rhombohedral CoTiO3 [R-3]; LDA; lattice constant a 4.882 Å; lattice constant c 13.116 Å; vs experiment: a = 5.064, c = 13.908 Å (ilmenite, 150 K, neutron powder diffraction)
orthorhombic NiSO4 [Cmcm]; vdW-DF3-opt2; lattice constant a 5.183 Å; lattice constant b 7.828 Å; lattice constant c 6.260 Å; vs experiment: a = 5.155, b = 7.842, c = 6.338 Å (diffraction, on the paper's own axes)
AuCu3-type LuPd3; r²SCANh; lattice constant a 4.046 Å; vs experiment: a = 4.029 Å (diffraction)
xenotime HoPO4; r2SCAN; lattice constant a 6.863 Å; lattice constant c 5.996 Å; vs experiment: a = 6.891, c = 6.031 Å (zircon)
chalcopyrite CdGeAs2 [I-42d]; vdW-DF3-opt2; computed band gap 0.00 eV; vs experiment: band gap = 0.56 eV (295 K, infrared transmission)
tetragonal YNi2B2C [I4/mmm]; BLYP; lattice constant a 3.590 Å; lattice constant c 10.522 Å; vs experiment: a = 3.533 Å (298 K)
geikielite (MgTiO3); revPBE (remark: without LO-TO splitting); top optical phonon 680 cm-1; vs experiment: highest zone-centre phonon = 714 cm⁻¹ (powder, 293 K, Raman spectroscopy)
B2 YIr; PBE; volume 20.2 Å³/atom; vs experiment: volume = 19.65 Å³/atom (diffraction)
spherocobaltite (CoCO3); r²SCAN+D3, Reuss's bound, as under hydrostatic pressure (remark: D3 may have made this false); bulk modulus 134 GPa; vs experiment: bulk modulus = 125 GPa
H-phase Ti2CS; optB86b-vdW; isotropic shear modulus 139 GPa; isotropic Young's modulus 335 GPa; isotropic Poisson's ratio 0.203; elastic constant C11 344 GPa; elastic constant C12 102 GPa; elastic constant C13 109 GPa; vs experiment: shear modulus = 125 GPa (211 MAX phase), Young's modulus = 290 GPa (hexagonal 211 MAX phase, ceramic, 300 K, ultrasonic echo-pulse), Poisson's ratio = 0.16 (211 MAX phase)
chalcopyrite CuInTe2; PBE; isotropic shear modulus 19.5 GPa; isotropic Young's modulus 50.7 GPa; isotropic Poisson's ratio 0.302; elastic constant C11 59.1 GPa; elastic constant C12 35.1 GPa; elastic constant C13 34.4 GPa; vs experiment: Young's modulus = 64 GPa (chalcopyrite, ultrasound), Poisson's ratio = 0.313
monoclinic BaAl4Se7 [Pc], on the r2SCAN+rVV10 structure; DD-RSH-CAM with spin-orbit coupling; computed band gap 3.87 eV
monoclinic Li3NiCoMnO6 [C2]; PBE (remark: without LO-TO splitting); top optical phonon 564 cm-1
cubic LaFe4Sb12 [Im-3]; AM05; net moment 0.04 μB/atom
AlB2-type CrB2; rev-vdW-DF2; volume 7.6 Å³/atom; vs experiment: volume = 7.82 Å³/atom (diffraction)
hexagonal V2GeC [P63/mmc]; r²SCAN+D4 (remark: without LO-TO splitting); top optical phonon 671 cm-1